Relaxed structures from a DFT study of Se on P's site in BP (F-43m)

They can include metastable forms and reference structures, such as a clean host or a free molecule. Learned potentials proposed many of the starting structures, and made any amorphous part.

A periodic cell (B27P26Se, charge +1), relaxed in r2SCAN:
54
Lattice="-6.8043 0 6.8043 0 6.8043 6.8043 -6.8043 6.8043 0" pbc="T T T"
B -2.271 2.269 0.004
B -4.533 4.531 0.004
B -2.268 0.006 2.267
B -4.533 2.269 2.271
B -0.062 2.336 2.331
B -6.798 4.533 2.268
B -2.265 4.538 2.283
B -4.469 6.739 2.331
P -3.402 3.401 3.398
P -5.674 5.656 3.412
P -7.951 7.935 3.413
B -4.534 0.002 4.531
B -2.268 2.278 4.544
B -9.069 4.538 4.535
B -4.526 4.535 4.544
B -0.005 4.54 4.544
B -6.798 6.81 4.542
B -2.263 6.798 4.544
B -4.536 9.07 4.542
P -5.68 3.415 5.652
P -7.937 5.672 5.66
P -3.4 5.673 5.67
P -10.193 7.929 5.653
P -5.667 7.94 5.669
P -7.934 10.207 5.67
B -4.484 2.321 6.75
B -6.801 4.545 6.808
B -2.265 4.538 6.804
B -9.064 6.806 6.808
B -4.534 6.806 6.809
B -0.047 6.754 6.75
B -6.801 9.073 6.808
P -7.952 3.42 7.922
P -10.188 5.655 7.922
P -5.669 5.676 7.933
Se -12.472 7.94 7.948
P -7.932 7.939 7.932
P -3.403 7.941 7.932
P -10.193 10.22 7.938
P -5.666 10.204 7.932
P -7.946 12.464 7.938
B -4.537 4.542 9.072
B -6.802 6.806 9.075
B -9.067 9.07 9.072
P -7.933 5.674 10.202
P -10.188 7.945 10.217
P -5.667 7.94 10.197
P -12.465 10.224 10.217
P -7.937 10.208 10.197
P -10.202 12.476 10.197
B -6.801 9.073 11.335
P -7.947 7.95 12.457
P -10.202 10.208 12.464
P -12.459 12.464 12.456

A periodic cell (B27P26Se, charge -1), relaxed in r2SCAN with forces of up to 0.18 eV/Å left:
54
Lattice="-6.8043 0 6.8043 0 6.8043 6.8043 -6.8043 6.8043 0" pbc="T T T"
B -0.067 2.32 2.328
B -2.273 4.53 2.271
B -4.48 6.739 2.329
P -3.413 3.391 3.384
P -5.683 5.655 3.393
P -7.951 7.926 3.393
B -2.272 2.267 4.532
B -4.537 4.532 4.531
B -0.009 4.528 4.532
B -11.344 6.802 4.546
B -6.811 6.797 4.537
B -2.275 6.795 4.532
B -4.54 9.067 4.538
P -5.678 3.409 5.645
P -7.939 5.668 5.649
P -10.199 7.932 5.645
P -3.406 5.659 5.657
P -5.676 7.932 5.657
P -7.945 10.204 5.657
B -4.445 2.36 6.748
B -6.81 4.533 6.803
B -0.097 6.705 6.752
B -9.075 6.8 6.803
B -4.538 6.797 6.803
B -6.812 9.068 6.803
B -2.275 9.064 6.803
B -9.077 11.335 6.811
B -4.541 11.331 6.803
P -7.953 3.407 7.909
P -10.202 5.653 7.91
P -5.67 5.665 7.924
Se -12.478 7.933 7.909
P -7.941 7.937 7.924
P -3.41 7.927 7.925
P -10.198 10.215 7.93
P -5.68 10.198 7.924
P -7.956 12.454 7.929
B -6.809 6.798 9.07
B -9.074 9.071 9.073
B -4.54 9.067 9.071
B -11.339 11.339 9.074
B -6.815 11.33 9.073
B -9.079 13.599 9.072
P -7.937 5.669 10.189
P -10.204 7.938 10.196
P -5.675 7.932 10.197
P -12.472 10.209 10.195
P -7.94 10.2 10.192
P -10.213 12.47 10.192
B -6.81 9.063 11.35
B -9.077 11.335 11.336
P -7.955 7.933 12.449
P -12.476 12.455 12.449
P -10.214 10.196 12.454

A periodic cell (B27P26Se, atomic moments summing to 0.3 μB), relaxed in r2SCAN with forces of up to 0.14 eV/Å left:
54
Lattice="-6.8043 0 6.8043 0 6.8043 6.8043 -6.8043 6.8043 0" pbc="T T T"
B -4.534 2.268 2.268
B -0.06 2.329 2.329
B -2.266 4.536 2.276
B -4.472 6.742 2.329
P -3.404 3.398 3.391
P -5.676 5.657 3.401
P -7.948 7.932 3.401
B -6.803 2.265 4.537
B -2.267 2.273 4.537
B -4.529 4.535 4.537
B -0.003 4.536 4.537
B -11.338 6.806 4.537
B -6.801 6.805 4.539
B -2.266 6.798 4.537
B -4.535 9.07 4.539
P -5.675 3.413 5.649
P -10.194 7.932 5.649
P -7.936 5.671 5.654
P -3.4 5.668 5.662
P -5.668 7.938 5.662
P -7.937 10.208 5.663
B -4.462 2.341 6.751
B -6.802 4.541 6.805
B -0.07 6.73 6.751
B -9.067 6.805 6.805
B -4.533 6.803 6.804
B -6.804 9.072 6.804
B -2.27 9.07 6.805
B -9.07 11.34 6.807
B -4.535 11.335 6.804
P -7.949 3.414 7.916
P -10.193 5.656 7.915
P -5.666 5.672 7.928
Se -12.473 7.937 7.928
P -7.934 7.941 7.928
P -3.403 7.935 7.928
P -10.192 10.22 7.932
P -5.671 10.203 7.927
P -7.948 12.46 7.932
B -4.533 4.539 9.072
B -6.803 6.804 9.072
B -2.268 6.803 9.071
B -9.069 9.072 9.071
B -6.804 11.336 9.072
P -7.932 5.673 10.195
P -10.193 7.943 10.206
P -5.668 7.938 10.196
P -12.466 10.218 10.205
P -7.936 10.206 10.193
P -10.205 12.474 10.193
B -9.071 11.34 11.336
P -7.948 7.943 12.453
P -10.206 10.204 12.458
P -12.465 12.461 12.452

A periodic cell (B64P63Se, atomic moments summing to 0.3 μB), relaxed in r2SCAN:
128
Lattice="-9.0723 0 9.0723 0 9.0723 9.0723 -9.0723 9.0723 0" pbc="T T T"
B -4.537 2.266 2.27
B -0.077 2.327 2.345
B -6.803 4.533 2.269
B -2.272 4.539 2.269
B -4.533 6.799 2.268
B -6.74 9.007 2.331
P -3.402 3.404 3.404
P -5.669 5.673 3.402
P -7.947 7.928 3.415
P -10.224 10.203 3.42
B -6.801 2.266 4.534
B -4.538 4.532 4.535
B -0.002 4.539 4.54
B -11.341 6.804 4.536
B -6.801 6.798 4.538
B -9.074 9.07 4.54
B -4.532 9.068 4.54
B -11.347 11.336 4.542
B -6.806 11.338 4.54
P -5.669 3.403 5.671
P -7.941 5.673 5.669
P -3.403 5.672 5.667
P -10.208 7.941 5.671
P -5.669 7.939 5.669
P -12.476 10.209 5.67
P -7.941 10.208 5.673
P -10.209 12.477 5.669
B -6.801 4.539 6.798
B -2.268 4.534 6.802
B -9.073 6.802 6.804
B -4.536 6.801 6.803
B -0.002 6.799 6.801
B -11.34 9.07 6.804
B -6.803 9.069 6.803
B -2.272 9.068 6.798
B -13.603 11.335 6.798
B -9.075 11.339 6.803
B -4.536 11.338 6.804
B -6.805 13.607 6.805
P -7.941 3.418 7.921
P -10.207 5.671 7.938
P -5.669 5.672 7.936
P -12.475 7.941 7.937
P -7.939 7.94 7.937
P -3.403 7.939 7.936
P -14.726 10.204 7.922
P -10.206 10.209 7.937
P -5.671 10.208 7.938
P -12.474 12.476 7.935
P -7.94 12.475 7.938
P -10.207 14.744 7.936
B -6.72 2.334 8.994
B -0.068 9.001 9.009
B -9.07 4.535 9.073
B -4.53 4.541 9.069
B -11.339 6.803 9.07
B -6.801 6.803 9.068
B -2.273 6.796 9.068
B -13.604 9.073 9.071
B -9.073 9.069 9.071
B -4.538 9.068 9.071
B -11.339 11.339 9.068
B -6.804 11.339 9.071
B -2.272 11.335 9.073
B -9.074 13.605 9.07
B -4.538 13.607 9.072
B -6.806 15.869 9.071
P -10.222 3.418 10.202
P -12.476 5.674 10.204
P -7.937 5.676 10.207
P -14.73 7.929 10.195
P -10.206 7.939 10.206
P -5.671 7.939 10.207
Se -17.011 10.212 10.203
P -12.47 10.21 10.205
P -7.939 10.207 10.205
P -3.408 10.206 10.208
P -14.722 12.494 10.21
P -10.206 12.476 10.205
P -5.67 12.475 10.206
P -12.475 14.746 10.209
P -7.94 14.741 10.207
P -10.223 16.997 10.214
B -6.804 4.536 11.34
B -9.075 6.802 11.342
B -4.537 6.803 11.341
B -11.339 9.069 11.34
B -6.804 9.07 11.34
B -2.272 9.07 11.341
B -13.604 11.338 11.338
B -9.072 11.338 11.34
B -11.338 13.606 11.338
B -9.073 15.869 11.34
P -10.207 5.672 12.475
P -12.476 7.939 12.475
P -7.939 7.939 12.474
P -14.728 10.219 12.488
P -10.206 10.208 12.473
P -5.67 10.208 12.474
P -17.009 12.49 12.491
P -12.474 12.478 12.476
P -7.938 12.475 12.474
P -14.741 14.746 12.476
P -10.209 14.745 12.476
P -12.477 17.013 12.477
B -11.339 6.803 13.607
B -6.804 6.803 13.607
B -9.073 9.069 13.606
B -4.537 9.071 13.607
B -11.339 11.338 13.606
B -13.609 13.606 13.608
B -9.071 13.607 13.606
P -10.207 7.94 14.743
P -12.475 10.21 14.742
P -7.938 10.209 14.738
P -14.742 12.478 14.744
P -10.208 12.478 14.74
P -17.01 14.746 14.742
P -12.475 14.746 14.742
P -14.74 17.013 14.74
B -6.803 9.071 15.87
B -9.071 11.337 15.871
B -11.34 13.607 15.875
B -13.608 15.876 15.874
P -10.22 10.216 16.997
P -12.475 12.478 17.01
P -14.741 14.746 17.009
P -17.004 17.002 16.997

A periodic cell (B64P63Se, charge +1), relaxed in r2SCAN:
128
Lattice="-9.0723 0 9.0723 0 9.0723 9.0723 -9.0723 9.0723 0" pbc="T T T"
B -4.537 4.535 0.001
B -4.538 2.27 2.269
B -0.064 2.332 2.331
B -6.803 4.535 2.269
B -2.276 4.544 2.273
B -4.529 6.798 2.273
B -6.742 9.009 2.33
P -3.405 3.402 3.402
P -5.67 5.667 3.402
P -7.945 7.921 3.418
P -10.224 10.199 3.419
B -4.537 0.002 4.535
B -6.803 2.27 4.534
B -2.275 2.274 4.543
B -9.071 4.536 4.535
B -4.535 4.538 4.537
B -0.006 4.544 4.543
B -11.34 6.805 4.535
B -6.799 6.798 4.543
B -2.269 6.804 4.537
B -9.071 9.074 4.542
B -4.53 9.068 4.543
B -6.806 11.339 4.542
P -5.67 3.403 5.666
P -7.941 5.67 5.67
P -3.402 5.67 5.67
P -10.208 7.936 5.672
P -5.67 7.938 5.673
P -12.474 10.204 5.669
P -7.938 10.206 5.676
P -10.207 12.475 5.673
B -4.529 2.274 6.796
B -11.341 4.537 6.804
B -6.799 4.544 6.796
B -2.269 4.537 6.803
B -13.609 6.805 6.804
B -9.071 6.806 6.805
B -4.536 6.804 6.803
B -0.006 6.797 6.796
B -11.339 9.074 6.805
B -6.803 9.072 6.806
B -2.276 9.067 6.796
B -9.074 11.342 6.806
B -4.537 11.34 6.805
B -6.806 13.608 6.805
P -7.944 3.419 7.92
P -10.208 5.671 7.936
P -5.67 5.673 7.937
P -12.472 7.936 7.936
P -7.939 7.939 7.939
P -3.405 7.937 7.937
P -14.724 10.199 7.92
P -10.205 10.206 7.939
P -5.671 10.207 7.939
P -12.471 12.475 7.937
P -7.938 12.473 7.939
P -10.207 14.739 7.937
B -6.741 2.331 9.008
B -0.062 9.01 9.009
B -9.07 4.543 9.074
B -4.529 4.544 9.066
B -11.339 6.806 9.074
B -6.803 6.807 9.071
B -2.275 6.798 9.066
B -13.602 9.075 9.074
B -9.072 9.074 9.073
B -4.538 9.072 9.071
B -11.338 11.342 9.071
B -6.805 11.341 9.073
B -2.274 11.339 9.074
B -9.074 13.607 9.071
B -6.806 15.87 9.074
P -10.224 3.419 10.199
P -12.474 5.67 10.204
P -7.938 5.676 10.206
P -14.725 7.92 10.198
P -10.205 7.939 10.206
P -5.671 7.939 10.206
Se -17.011 10.207 10.206
P -12.468 10.206 10.206
P -7.938 10.207 10.206
P -3.409 10.206 10.206
P -14.725 12.491 10.211
P -10.206 12.473 10.206
P -5.671 12.473 10.206
P -12.475 14.743 10.207
P -7.939 14.735 10.206
P -10.223 16.993 10.212
B -6.806 4.542 11.338
B -9.073 6.806 11.341
B -4.537 6.805 11.339
B -11.339 9.072 11.341
B -6.805 9.073 11.34
B -2.274 9.074 11.338
B -13.603 11.339 11.338
B -9.072 11.341 11.34
B -11.34 13.608 11.338
B -9.071 15.87 11.338
P -10.207 5.673 12.474
P -12.471 7.937 12.475
P -7.938 7.939 12.473
P -14.726 10.212 12.49
P -10.206 10.206 12.473
P -5.671 10.206 12.473
P -17.004 12.491 12.491
P -12.472 12.475 12.475
P -7.938 12.473 12.473
P -14.741 14.744 12.475
P -10.208 14.739 12.475
P -12.477 17.009 12.475
B -6.806 6.805 13.607
B -9.074 9.072 13.606
B -11.34 11.339 13.607
B -13.608 13.609 13.608
P -10.207 7.937 14.739
P -12.475 10.208 14.742
P -7.938 10.206 14.735
P -14.741 12.476 14.744
P -10.208 12.475 14.74
P -17.009 14.742 14.742
P -12.474 14.742 14.742
P -14.741 17.009 14.739
B -6.806 9.074 15.87
B -9.07 11.339 15.87
P -10.224 10.212 16.992
P -12.476 12.476 17.009
P -14.741 14.739 17.008
P -17.004 16.992 16.992

A periodic cell (B27P26Se, charge +1), relaxed in HSE06:
54
Lattice="-6.8043 0 6.8043 0 6.8043 6.8043 -6.8043 6.8043 0" pbc="T T T"
B -2.271 2.269 0.004
B -4.533 4.531 0.004
B -2.268 0.006 2.267
B -4.533 2.269 2.271
B -0.062 2.336 2.331
B -6.798 4.533 2.268
B -2.265 4.538 2.283
B -4.469 6.739 2.331
P -3.402 3.401 3.398
P -5.674 5.656 3.412
P -7.951 7.935 3.413
B -4.534 0.002 4.531
B -2.268 2.278 4.544
B -9.069 4.538 4.535
B -4.526 4.535 4.544
B -0.005 4.54 4.544
B -6.798 6.81 4.542
B -2.263 6.798 4.544
B -4.536 9.07 4.542
P -5.68 3.415 5.652
P -7.937 5.672 5.66
P -3.4 5.673 5.67
P -10.193 7.929 5.653
P -5.667 7.94 5.669
P -7.934 10.207 5.67
B -4.484 2.321 6.75
B -6.801 4.545 6.808
B -2.265 4.538 6.804
B -9.064 6.806 6.808
B -4.534 6.806 6.809
B -0.047 6.754 6.75
B -6.801 9.073 6.808
P -7.952 3.42 7.922
P -10.188 5.655 7.922
P -5.669 5.676 7.933
Se -12.472 7.94 7.948
P -7.932 7.939 7.932
P -3.403 7.941 7.932
P -10.193 10.22 7.938
P -5.666 10.204 7.932
P -7.946 12.464 7.938
B -4.537 4.542 9.072
B -6.802 6.806 9.075
B -9.067 9.07 9.072
P -7.933 5.674 10.202
P -10.188 7.945 10.217
P -5.667 7.94 10.197
P -12.465 10.224 10.217
P -7.937 10.208 10.197
P -10.202 12.476 10.197
B -6.801 9.073 11.335
P -7.947 7.95 12.457
P -10.202 10.208 12.464
P -12.459 12.464 12.456

A periodic cell (B27P26Se, net moment 1 μB), relaxed in HSE06:
54
Lattice="-6.8043 0 6.8043 0 6.8043 6.8043 -6.8043 6.8043 0" pbc="T T T"
B -4.534 2.268 2.268
B -0.06 2.329 2.329
B -2.266 4.536 2.276
B -4.472 6.742 2.329
P -3.404 3.398 3.391
P -5.676 5.657 3.401
P -7.948 7.932 3.401
B -6.803 2.265 4.537
B -2.267 2.273 4.537
B -4.529 4.535 4.537
B -0.003 4.536 4.537
B -11.338 6.806 4.537
B -6.801 6.805 4.539
B -2.266 6.798 4.537
B -4.535 9.07 4.539
P -5.675 3.413 5.649
P -10.194 7.932 5.649
P -7.936 5.671 5.654
P -3.4 5.668 5.662
P -5.668 7.938 5.662
P -7.937 10.208 5.663
B -4.462 2.341 6.751
B -6.802 4.541 6.805
B -0.07 6.73 6.751
B -9.067 6.805 6.805
B -4.533 6.803 6.804
B -6.804 9.072 6.804
B -2.27 9.07 6.805
B -9.07 11.34 6.807
B -4.535 11.335 6.804
P -7.949 3.414 7.916
P -10.193 5.656 7.915
P -5.666 5.672 7.928
Se -12.473 7.937 7.928
P -7.934 7.941 7.928
P -3.403 7.935 7.928
P -10.192 10.22 7.932
P -5.671 10.203 7.927
P -7.948 12.46 7.932
B -4.533 4.539 9.072
B -6.803 6.804 9.072
B -2.268 6.803 9.071
B -9.069 9.072 9.071
B -6.804 11.336 9.072
P -7.932 5.673 10.195
P -10.193 7.943 10.206
P -5.668 7.938 10.196
P -12.466 10.218 10.205
P -7.936 10.206 10.193
P -10.205 12.474 10.193
B -9.071 11.34 11.336
P -7.948 7.943 12.453
P -10.206 10.204 12.458
P -12.465 12.461 12.452

A periodic cell (B27P26Se, charge -1), relaxed in HSE06:
54
Lattice="-6.8043 0 6.8043 0 6.8043 6.8043 -6.8043 6.8043 0" pbc="T T T"
B -0.067 2.32 2.328
B -2.273 4.53 2.271
B -4.48 6.739 2.329
P -3.413 3.391 3.384
P -5.683 5.655 3.393
P -7.951 7.926 3.393
B -2.272 2.267 4.532
B -4.537 4.532 4.531
B -0.009 4.528 4.532
B -11.344 6.802 4.546
B -6.811 6.797 4.537
B -2.275 6.795 4.532
B -4.54 9.067 4.538
P -5.678 3.409 5.645
P -7.939 5.668 5.649
P -10.199 7.932 5.645
P -3.406 5.659 5.657
P -5.676 7.932 5.657
P -7.945 10.204 5.657
B -4.445 2.36 6.748
B -6.81 4.533 6.803
B -0.097 6.705 6.752
B -9.075 6.8 6.803
B -4.538 6.797 6.803
B -6.812 9.068 6.803
B -2.275 9.064 6.803
B -9.077 11.335 6.811
B -4.541 11.331 6.803
P -7.953 3.407 7.909
P -10.202 5.653 7.91
P -5.67 5.665 7.924
Se -12.478 7.933 7.909
P -7.941 7.937 7.924
P -3.41 7.927 7.925
P -10.198 10.215 7.93
P -5.68 10.198 7.924
P -7.956 12.454 7.929
B -6.809 6.798 9.07
B -9.074 9.071 9.073
B -4.54 9.067 9.071
B -11.339 11.339 9.074
B -6.815 11.33 9.073
B -9.079 13.599 9.072
P -7.937 5.669 10.189
P -10.204 7.938 10.196
P -5.675 7.932 10.197
P -12.472 10.209 10.195
P -7.94 10.2 10.192
P -10.213 12.47 10.192
B -6.81 9.063 11.35
B -9.077 11.335 11.336
P -7.955 7.933 12.449
P -12.476 12.455 12.449
P -10.214 10.196 12.454

A periodic cell (B27P26Se, charge +1), relaxed in DD-RSH-CAM:
54
Lattice="-6.8043 0 6.8043 0 6.8043 6.8043 -6.8043 6.8043 0" pbc="T T T"
B -2.271 2.269 0.004
B -4.533 4.531 0.004
B -2.268 0.006 2.267
B -4.533 2.269 2.271
B -0.062 2.336 2.331
B -6.798 4.533 2.268
B -2.265 4.538 2.283
B -4.469 6.739 2.331
P -3.402 3.401 3.398
P -5.674 5.656 3.412
P -7.951 7.935 3.413
B -4.534 0.002 4.531
B -2.268 2.278 4.544
B -9.069 4.538 4.535
B -4.526 4.535 4.544
B -0.005 4.54 4.544
B -6.798 6.81 4.542
B -2.263 6.798 4.544
B -4.536 9.07 4.542
P -5.68 3.415 5.652
P -7.937 5.672 5.66
P -3.4 5.673 5.67
P -10.193 7.929 5.653
P -5.667 7.94 5.669
P -7.934 10.207 5.67
B -4.484 2.321 6.75
B -6.801 4.545 6.808
B -2.265 4.538 6.804
B -9.064 6.806 6.808
B -4.534 6.806 6.809
B -0.047 6.754 6.75
B -6.801 9.073 6.808
P -7.952 3.42 7.922
P -10.188 5.655 7.922
P -5.669 5.676 7.933
Se -12.472 7.94 7.948
P -7.932 7.939 7.932
P -3.403 7.941 7.932
P -10.193 10.22 7.938
P -5.666 10.204 7.932
P -7.946 12.464 7.938
B -4.537 4.542 9.072
B -6.802 6.806 9.075
B -9.067 9.07 9.072
P -7.933 5.674 10.202
P -10.188 7.945 10.217
P -5.667 7.94 10.197
P -12.465 10.224 10.217
P -7.937 10.208 10.197
P -10.202 12.476 10.197
B -6.801 9.073 11.335
P -7.947 7.95 12.457
P -10.202 10.208 12.464
P -12.459 12.464 12.456

A periodic cell (B27P26Se, net moment 1 μB), relaxed in DD-RSH-CAM:
54
Lattice="-6.8043 0 6.8043 0 6.8043 6.8043 -6.8043 6.8043 0" pbc="T T T"
B -4.534 2.268 2.268
B -0.06 2.329 2.329
B -2.266 4.536 2.276
B -4.472 6.742 2.329
P -3.404 3.398 3.391
P -5.676 5.657 3.401
P -7.948 7.932 3.401
B -6.803 2.265 4.537
B -2.267 2.273 4.537
B -4.529 4.535 4.537
B -0.003 4.536 4.537
B -11.338 6.806 4.537
B -6.801 6.805 4.539
B -2.266 6.798 4.537
B -4.535 9.07 4.539
P -5.675 3.413 5.649
P -10.194 7.932 5.649
P -7.936 5.671 5.654
P -3.4 5.668 5.662
P -5.668 7.938 5.662
P -7.937 10.208 5.663
B -4.462 2.341 6.751
B -6.802 4.541 6.805
B -0.07 6.73 6.751
B -9.067 6.805 6.805
B -4.533 6.803 6.804
B -6.804 9.072 6.804
B -2.27 9.07 6.805
B -9.07 11.34 6.807
B -4.535 11.335 6.804
P -7.949 3.414 7.916
P -10.193 5.656 7.915
P -5.666 5.672 7.928
Se -12.473 7.937 7.928
P -7.934 7.941 7.928
P -3.403 7.935 7.928
P -10.192 10.22 7.932
P -5.671 10.203 7.927
P -7.948 12.46 7.932
B -4.533 4.539 9.072
B -6.803 6.804 9.072
B -2.268 6.803 9.071
B -9.069 9.072 9.071
B -6.804 11.336 9.072
P -7.932 5.673 10.195
P -10.193 7.943 10.206
P -5.668 7.938 10.196
P -12.466 10.218 10.205
P -7.936 10.206 10.193
P -10.205 12.474 10.193
B -9.071 11.34 11.336
P -7.948 7.943 12.453
P -10.206 10.204 12.458
P -12.465 12.461 12.452

A periodic cell (B27P26Se, charge -1), relaxed in DD-RSH-CAM:
54
Lattice="-6.8043 0 6.8043 0 6.8043 6.8043 -6.8043 6.8043 0" pbc="T T T"
B -0.067 2.32 2.328
B -2.273 4.53 2.271
B -4.48 6.739 2.329
P -3.413 3.391 3.384
P -5.683 5.655 3.393
P -7.951 7.926 3.393
B -2.272 2.267 4.532
B -4.537 4.532 4.531
B -0.009 4.528 4.532
B -11.344 6.802 4.546
B -6.811 6.797 4.537
B -2.275 6.795 4.532
B -4.54 9.067 4.538
P -5.678 3.409 5.645
P -7.939 5.668 5.649
P -10.199 7.932 5.645
P -3.406 5.659 5.657
P -5.676 7.932 5.657
P -7.945 10.204 5.657
B -4.445 2.36 6.748
B -6.81 4.533 6.803
B -0.097 6.705 6.752
B -9.075 6.8 6.803
B -4.538 6.797 6.803
B -6.812 9.068 6.803
B -2.275 9.064 6.803
B -9.077 11.335 6.811
B -4.541 11.331 6.803
P -7.953 3.407 7.909
P -10.202 5.653 7.91
P -5.67 5.665 7.924
Se -12.478 7.933 7.909
P -7.941 7.937 7.924
P -3.41 7.927 7.925
P -10.198 10.215 7.93
P -5.68 10.198 7.924
P -7.956 12.454 7.929
B -6.809 6.798 9.07
B -9.074 9.071 9.073
B -4.54 9.067 9.071
B -11.339 11.339 9.074
B -6.815 11.33 9.073
B -9.079 13.599 9.072
P -7.937 5.669 10.189
P -10.204 7.938 10.196
P -5.675 7.932 10.197
P -12.472 10.209 10.195
P -7.94 10.2 10.192
P -10.213 12.47 10.192
B -6.81 9.063 11.35
B -9.077 11.335 11.336
P -7.955 7.933 12.449
P -12.476 12.455 12.449
P -10.214 10.196 12.454
